First-principles data

Task: estimate the r2SCAN+U result for Sr2MnTiO6 (Pm-3m).
Answer: cell volume per atom 11.5 Å³/atom

Task: estimate the r²SCAN result for La2Ni6GaSi (C2/m, No. 12).
Answer: cell volume per atom 16.5 Å³/atom

Task: estimate the r2SCAN+U result for CaLaMnTiO6 (Pc, No. 7).
Answer: cell volume per atom 11.7 Å³/atom

Q: What does r2SCAN+rVV10 give for Sn4SiTe6 (Cc, No. 9)?
A: The cell volume per atom is 36.0 Å³/atom.

Q: What does r²SCAN give for Pr3WO6(BO3) (P6_3, No. 173)?
A: The cell volume per atom is 13.3 Å³/atom.

Q: What does r²SCAN give for ordered Ba0.25Ca0.75Mg (P4/mmm, No. 123)?
A: The cell volume per atom is 33.9 Å³/atom.

Q: What does r2SCAN+U give for LuMnF5 (C2/c)?
A: The cell volume per atom is 15.6 Å³/atom.

Q: What does r²SCAN give for CaAl2Si3O10·2H2O (Cc)?
A: The cell volume per atom is 12.6 Å³/atom.

Task: estimate the r²SCAN result for YMg7Ni5 (Imm2, No. 44).
Answer: cell volume per atom 16.5 Å³/atom

Q: What does r2SCAN+rVV10 give for Cs5AgSb2 (R-3m, No. 166)?
A: The cell volume per atom is 44.7 Å³/atom.

Q: What does r²SCAN give for Ag3Zn3Al (P6_3/m, No. 176)?
A: The cell volume per atom is 15.5 Å³/atom.

Task: estimate the r2SCAN+rVV10 result for CsLiDy2S4 (Cmcm).
Answer: cell volume per atom 24.3 Å³/atom

Q: What does r²SCAN give for La3Pd12Al (P4/mmm, No. 123)?
A: The cell volume per atom is 17.6 Å³/atom.

Q: What does r²SCAN give for Mg6Pd5Bi (Immm, No. 71)?
A: The cell volume per atom is 17.2 Å³/atom.

Q: What does r²SCAN give for Y6Pd2C (P2_1/c, No. 14)?
A: The cell volume per atom is 25.0 Å³/atom.

Task: estimate the r²SCAN result for Ba4PdIn (C2/c, No. 15).
Answer: cell volume per atom 43.6 Å³/atom

In the lab, K2C3O5N4 (P21/c) shows a volume of 13.35 Å³/atom (296 K, diffraction).
Task: estimate the r²SCAN result for K2C3O5N4 (P2_1/c, No. 14).
Answer: cell volume per atom 13.3 Å³/atom

Task: estimate the r²SCAN result for Co4Si (P-1).
Answer: cell volume per atom 10.6 Å³/atom

Q: What does r²SCAN give for ZrPt4Al3 (R-3m, No. 166)?
A: The cell volume per atom is 15.8 Å³/atom.

Task: estimate the r²SCAN result for ScZrSn (P4/nmm, No. 129).
Answer: cell volume per atom 23.8 Å³/atom

Task: estimate the r²SCAN result for La3Pd20Si6 (Fm-3m, No. 225).
Answer: cell volume per atom 16.3 Å³/atom

Q: What does r²SCAN give for Ca2Cu2In (Immm, No. 71)?
A: The cell volume per atom is 22.3 Å³/atom.

Task: estimate the r2SCAN+rVV10 result for Rb4Bi3SbSe8 (R-3m, No. 166).
Answer: cell volume per atom 31.3 Å³/atom

Q: What does r2SCAN+rVV10 give for C14H18N4Se2 (P-1, No. 2)?
A: The cell volume per atom is 9.5 Å³/atom.

Q: What does r2SCAN+rVV10 give for C24H42As2Cl2Pd (P-1, No. 2)?
A: The cell volume per atom is 9.2 Å³/atom.

Task: estimate the r²SCAN result for ScFeRhSi2 (I-4m2).
Answer: cell volume per atom 14.8 Å³/atom

Q: What does r²SCAN give for YMnAlS4 (Imma, No. 74)?
A: The cell volume per atom is 21.4 Å³/atom.

Task: estimate the r2SCAN+rVV10 result for C15H17NO3 (P2_1, No. 4).
Answer: cell volume per atom 8.9 Å³/atom

Task: estimate the r2SCAN+U result for K3WF8 (Cmc21).
Answer: cell volume per atom 15.3 Å³/atom

Q: What does r²SCAN give for Pd15AuIn4 (P4/mmm)?
A: The cell volume per atom is 15.9 Å³/atom.

Q: What does r²SCAN give for NbZn2Al (P4/mmm, No. 123)?
A: The cell volume per atom is 15.0 Å³/atom.

Task: estimate the r²SCAN result for La4B6O15 (C2/c, No. 15).
Answer: cell volume per atom 10.7 Å³/atom